Simulation summary

CdHg2ZnTe3S (Pm)
functional: MACE-MPA-0 (machine-learned potential)
volume per atom: 32.5 Å3/atom

YTaO4 (Cmc21)
functional: DFT-PBEsol
remark: without LO-TO splitting
highest optical phonon frequency at Γ: 884 cm⁻¹
experiment: YTaO4 (M fergusonite (monoclinic)): highest zone-centre phonon = 825 cm⁻¹ (Raman-active modes only, Raman spectroscopy)

ZrNi6Al (P4/mmm), at 8 GPa
functional: hybrid DFT (HSE06)
volume per atom: 11.4 Å3/atom

Cs2AgBiCl6 double perovskite (Fm-3m), -2.4% biaxial strain in the (001) plane, other dimensions held
functional: r²SCAN+D3(BJ)-ATM
remark: without LO-TO splitting
highest optical phonon frequency at Γ: 306 cm⁻¹
experiment: unstrained Cs2AgBiCl6 (Fm-3m): highest zone-centre phonon = 280 cm⁻¹ (single crystal, Raman spectroscopy at 532 nm)

Y2Au2In (Cmmm)
functional: WC
N(E) within ~0.2 eV of E_F: 0.650 states/eV per atom

Rb2LiIrBr6 (P-3m1), +2.4% biaxial strain in the (11-20) plane
functional: DFT (r2SCAN)
lowest optical phonon frequency at Γ (imaginary shown as negative): 21.68 cm⁻¹
average ε_∞: 3.166
isotropically averaged refractive index n(λ → ∞): 1.779

YScIrZn (F-43m)
functional: r²SCAN-L
N(E) within ~0.2 eV of E_F: 0.564 states/eV per atom
mean Fermi speed: 5.431 10⁵ m/s

β-selenium(IV) oxide
functional: HSE06+D3(BJ)
remark: without LO-TO splitting
highest optical phonon frequency at Γ: 963 cm⁻¹

Ga2AlPAs2 (I-4m2), at 1 GPa
functional: DFT-PBEsol
lowest optical phonon frequency at Γ (imaginary shown as negative): 75.67 cm⁻¹
isotropic average of the lattice thermal conductivity tensor at room temperature: 36.22 W/m-K
lattice contribution to the thermal conductivity normal to the c axis at room temperature: 39.92 W/m-K
isotropic average of the lattice thermal conductivity tensor at room temperature in the absence of isotopic disorder: 37.03 W/m-K

BaSr2Mg2As4 (C2/m)
functional: DFT (r2SCAN)
ρ: 4.397 g/cm^3
average nearest-neighbor distance: 2.817 Å
unit cell dimension a: 16.76 Å
unit-cell edge length b: 4.415 Å
cell length c: 7.340 Å
β (conventional cell): 113.2 °

BeCd3Se4 (P-43m)
functional: r²SCAN+D4
volume per atom: 25.2 Å3/atom

ZrNiSi (Pnma)
functional: PET-OMAD-S (machine-learned potential)
bulk elastic modulus: 160 GPa

MgBi2O6 (P42/mnm), +0.5% biaxial strain in the (001) plane
functional: DFT (r2SCAN)
volume per atom: 12.8 Å3/atom

Ag2HgGeSe3Te (Cm), at 4 GPa
functional: r²SCAN+SOC
volume per atom: 25.3 Å3/atom

CaZnOTe (P63mc)
functional: DFT (r2SCAN)
remark: without LO-TO splitting
highest optical phonon frequency at Γ: 589 cm⁻¹

W6PbGe2P3 (Cmm2)
functional: OFR2
volume per atom: 15.7 Å3/atom

Nb2Si (I4/mcm)
functional: PBEsol+DMFT
maximum long-time d-shell magnetic moment in the paramagnetic phase: 0.074 μ_B
maximum short-time (τ = 0) d-shell moment: 1.734 μ_B
quasiparticle mass enhancement 1/Z: 1.104

ordered Ge0.75Si0.25 (P-3m1)
functional: GFN1-xTB (tight binding)
volume per atom: 23.7 Å3/atom

Cu2Si (P-62m), on the lattice of Pd2Si
functional: DFT-PBEsol
N(E) within ~0.2 eV of E_F: 0.427 states/eV per atom

GdFe2 (F-43m)
functional: PBEsol+DMFT
maximum long-time d-shell magnetic moment in the paramagnetic phase: 1.183 μ_B
maximum short-time (τ = 0) d-shell moment: 2.105 μ_B
quasiparticle mass enhancement 1/Z: 2.593

MgTe (F-43m)
functional: DFT (LDA)
calculated bandgap: 2.38 eV
experiment: band gap = 3.5 eV (quoted in the Experimental column of Table 1)

ZnSiN2 (R3m)
functional: BLYP+D3(BJ)
electron effective mass m*: 0.25 mₑ

chalcopyrite ZnSnP2 (I-42d)
functional: hybrid DFT (HSE06)
volume per atom: 22.8 Å3/atom

ZrTiSe2Te2 (P3m1)
functional: OFR2
N(E) within ~0.2 eV of E_F: 0.309 states/eV per atom

CsKSe (P42/mmc)
functional: DFT (r2SCAN)
elastic constant C13: 9.89 GPa
elastic constant C33: 25.26 GPa
elastic constant C44: 2.64 GPa
Poisson's ratio (Voigt–Reuss–Hill average): 0.364
isotropic aggregate V_P: 2.601 km s⁻¹
polycrystalline transverse sound velocity: 1.202 km s⁻¹

RbKAuAs (P21/m), on the lattice of RbKAgAs
functional: DFT (r2SCAN)
remark: doubtful
static ε_r: 11.7

MgGa2GeN4 (I-42m), -1.5% uniaxial strain along [001]
functional: BEEF-vdW
remark: without LO-TO splitting
highest optical phonon frequency at Γ: 680 cm⁻¹

BaZnCu2P2 (P-3m1)
functional: PET-OMat-S (machine-learned potential)
volume per atom: 18.3 Å3/atom

Mo2B3 (Imm2)
functional: MS2
volume per atom: 9.6 Å3/atom

In3AlN3P (P3m1)
functional: MACE-MPA-0 (machine-learned potential)
remark: without LO-TO splitting
highest optical phonon frequency at Γ: 663 cm⁻¹

WO2Cl2 (tungsten dioxydichloride) (Pmc21), -3% biaxial strain in the (100) plane, other dimensions held
functional: hybrid DFT (HSE06)
calculated direct band gap: 2.598 eV
experiment: unstrained WO2Cl2 (Cc): band gap = 2.8 eV (UV-vis diffuse reflectance)

PdTe2 (palladium ditelluride) (P-3m1), -0.75% uniaxial strain along [0001]
functional: AM05
N(E) within ~0.2 eV of E_F: 0.495 states/eV per atom
mean Fermi speed: 6.749 10⁵ m/s
ΔE vs. the undeformed cell: 0.303 meV atom⁻¹
uniaxial normal stress (compression negative): -0.493 GPa